## MoAlSi (P3212), (0001) surface, 6.6 Å film
LDA results
theoretical VBM–CBM gap: 0.00 eV

## gamma-MoC (P-6m2)
GGA-PBE results
theoretical VBM–CBM gap: 0.00 eV
experiment: MoC (NaCl type, Fm-3m): band gap 0 eV (a metal, no gap)

## CdBiO2Br (P21/m)
PBE+D3 results
theoretical VBM–CBM gap: 2.62 eV
experiment: CdBiO2Br (alloy, I4/mmm): band gap 2.76 eV (nanostructure, diffuse reflectance)

## (11-20)-oriented 2H-silver cobalt oxide surface (P63/mmc), slab thickness = 7.1 Å
HSE results
theoretical VBM–CBM gap: 1.81 eV

## hafnium iron germanide HfFeGe (P-62m), (10-10)-oriented surface, slab thickness = 11.2 Å
r²SCAN results
theoretical VBM–CBM gap: 0.00 eV

## ZrPbGeSiO8 (I-4)
GGA-PBEsol results
theoretical VBM–CBM gap: 1.40 eV

## (10-10)-oriented C14 TiFe2 surface, slab thickness = 7.9 Å
LDA results
theoretical VBM–CBM gap: 0.00 eV

## Cr-Co compound CrCo (P4/mmm), (110)-oriented surface, slab thickness = 6.9 Å
GGA-PBEsol results
remark: doubtful
theoretical VBM–CBM gap: 0.00 eV

## face-centered cubic zinc
GGA-PBE results
theoretical VBM–CBM gap: 0.00 eV
experiment: Zn (phase not stated): band gap 0 eV (a metal, no gap)

## HfSiN2O (Cm)
LAK results
theoretical VBM–CBM gap: 3.56 eV

## titanium tin sulfide TiSnS4 (C2/m), 2D sheet, 1 ML
r²SCAN+rVV10 results
theoretical VBM–CBM gap: 0.27 eV

## ordered In0.5Ga0.5S (Pmn21)
GW (G0W0 from PBE) results
theoretical VBM–CBM gap: 2.16 eV

## Ga3PAsSb (P3m1), (11-20) surface, 4.1 Å film
GGA-PBEsol results
theoretical VBM–CBM gap: 1.39 eV

## Li5Al4 (P-3m1), (10-10) surface, 11.5 Å film
GGA-PBE results
theoretical VBM–CBM gap: 0.00 eV

## indium sulfide (In2S3) (R-3c)
GGA-PBEsol results
theoretical VBM–CBM gap: 0.18 eV
experiment: In2S3 (β, I41/amd): band gap 2.0 eV (direct)

## (001)-oriented cubic rubidium borohydride surface (F-43m), slab thickness = 10.4 Å
HSE results
theoretical VBM–CBM gap: 6.71 eV

## (11-20)-oriented TiHfCN surface (R3m), slab thickness = 9.4 Å
GGA-PBE results
theoretical VBM–CBM gap: 0.00 eV

## ZrPI (P3m1), 2D sheet, 1 ML
HSE results
theoretical VBM–CBM gap: 2.35 eV

## LuNbO4 (P2/c)
PBE0@PBE results
theoretical VBM–CBM gap: 6.14 eV

## Mn-Co-Ni compound Mn2CoNi (P4/mmm)
GGA-PBEsol results
theoretical VBM–CBM gap: 0.00 eV

## ordered BiSbSe0.5Te2S0.5, 2D sheet
r²SCAN+D3(BJ) results
theoretical VBM–CBM gap: 0.93 eV

## LaY3O6 (P3m1)
r²SCAN results
theoretical VBM–CBM gap: 4.49 eV

## CsKPO3F (Pnma)
r²SCAN results
theoretical VBM–CBM gap: 5.48 eV

## Ta-Cu compound TaCu (R-3m), (10-10)-oriented surface, slab thickness = 5.6 Å
GGA-PBEsol results
theoretical VBM–CBM gap: 0.00 eV